formula  space group  system  theory  remark  total magnetic moment per atom [μB/atom]  measured
monoclinic W2CoRuCu3Ni  C2/m  -  AM05  -  0.13  -
orthorhombic LaGd5PtMg2  Amm2  -  GGA-PBEsol  -  4.24  -
PaCl4  I41/amd  (001) surface, 5.6 Å film  HSE  -  0.20  -
perovskite gadolinium nickelate  Pnma  -  GGA-PBEsol  -  1.53  saturation moment per atom 1.5 μB (powder, in a saturating field, 2 K, magnetization to 14 T)
Y2Fe3Si  P63/mmc  -  r²SCAN  -  0.99  -
hexagonal NbMnAs(10-10) slab  P-62m  film 5.6 angstroms in thickness  r²SCAN  not the ground state  0.95  -
rhombohedral LiErS2  R-3m  -  GGA-PBEsol  -  0.75  -
Zr2Ti2CrN5  I4mm  -  r²SCAN  not the ground state  0.27  -
Fe3Co3Pt  I4mm  -  EV93  -  1.97  -
tetragonal Cu2CoBr4(101) slab  I-42m  film 4.9 angstroms in thickness  r²SCAN  -  0.43  -
hexagonal TiCo3(0001) slab  P63/mmc  film 10.3 angstroms in thickness  GGA-PBEsol  -  0.70  -
monoclinic Na3SbCo2O6(010) slab  C2/m  film 4.5 angstroms in thickness  r²SCAN  -  0.50  -